Calculated properties

Formula	Space group	Case	Functional	Calculated electronic band gap [eV]	lab value
monoclinic Sn2GeZnO4	Pm	2D form, 2 layers	HSE06@PBE	1.85	-
inverse perovskite Sr3NSb	-	-	r²SCAN0	1.93	optical gap = 1.15 eV (at an unstated temperature, by diffuse reflectance, on a powder)
orthorhombic WMoGeSi3(010) surface	Amm2	6.8 Å film	PW91	0.00	-
theta-TaN	P-6m2	(11-20) surface, 8.9 Å film	DFT (PBE)	0.00	bulk TaN (ε, hexagonal B35): band gap = 0 eV (a metal, no gap)
monoclinic SnGeS3	P21/c	2D form, 1 layer	DFT (PBEsol)	1.78	bulk SnGeS3 (P21/c): band gap = 2.23 eV
rhombohedral GeBiInTe4	R3m	-	hybrid DFT (HSE06)	0.47	-
rhombohedral Bi2SeTe2	R3m	2D form, 2 layers	hybrid DFT (HSE06)	0.89	bulk Bi2SeTe2 (R-3m): band gap = 0.3 eV
corundum-type In2O3(0001) surface	R-3c	9.8 Å film	DFT (LDA)	1.23	bulk In2O3 (corundum type, R-3c): band gap = 3.0 eV (approximate)
InScGaAlO6	R3	-	DFT (r2SCAN)	4.06	-
rhombohedral ZnSiN2(11-20) surface	R3m	9.2 Å film	HSE06@PBE	2.47	-
tetragonal Ba2TiO4(001) surface	I4/mmm	6.7 Å film	hybrid DFT (HSE06)	3.18	-
rhombohedral CuZn(10-10) surface	R-3m	3.8 Å film	WC	0.00	bulk CuZn (Pm-3m): band gap = 0 eV (metallic, no gap)